DFT results

Q: What does PET-OMat-S (machine-learned potential) give for InGeBi (#8)?
A: The V/N is 28 Å³ per atom.

Task: estimate the GGA-PBEsol result for 4H-zinc sulphide (-2% strain applied along the [1-100] axis).
Answer: V/N 19 Å³ per atom
As measured, unstrained ZnS (4-layer polytype, P63mc) has a volume of 19.81 Å³/atom (diffraction).

Task: estimate the PET-MAD-S 1.6 (machine-learned potential) result for LiBaSr3B3N6 (#166).
Answer: V/N 15 Å³ per atom

Q: What does MACE-MPA-0 (machine-learned potential) give for ordered Rb0.5Na0.5O3 (#12) (remark: doubtful: it relaxed to a cell whose proportions differ from the given one's by over 8%)?
A: The V/N is 17 Å³ per atom.

Q: What does r²SCAN give for TiMnAu6 (#12)?
A: The V/N is 17 Å³ per atom.

Q: What does GGA-PBEsol give for WIr5 (#38)?
A: The V/N is 14 Å³ per atom.

Q: What does r²SCAN give for Sc6S2OSe6 (#44)?
A: The V/N is 31 Å³ per atom.

Q: What does GGA-PBEsol give for BeZnSe2 (#8) (+0.8% strain applied along the [010] axis)?
A: The V/N is 20 Å³ per atom.

Q: What does HSE give for CsOsBr6 (#166) (at 1 gigapascals)?
A: The V/N is 35 Å³ per atom.

Q: What does rev-vdW-DF2 give for AlB2N3 (#8) (at 1.5 gigapascals)?
A: The V/N is 9 Å³ per atom.

Q: What does GGA-PBEsol give for ordered Si0.5Ge0.125Sn0.375 (#156) (under biaxial strain of -1.6% in the (0001) plane)?
A: The V/N is 25 Å³ per atom.

Q: What does CHGNet 0.3.0 (machine-learned potential) give for Sc2GaSb (#63) (-3.6% strain applied along the [001] axis)?
A: The V/N is 23 Å³ per atom.

Q: What does SevenNet-l3i5 (machine-learned potential) give for FeGa12 (#204)?
A: The V/N is 17 Å³ per atom.

Task: estimate the OFR2 result for Cu4ZrS4 (I-42m).
Answer: V/N 18 Å³ per atom

Task: estimate the r²SCAN result for Ba2YAgO4 (#123).
Answer: V/N 20 Å³ per atom

Task: estimate the r²SCAN result for Ga2PAs (P3m1).
Answer: V/N 21 Å³ per atom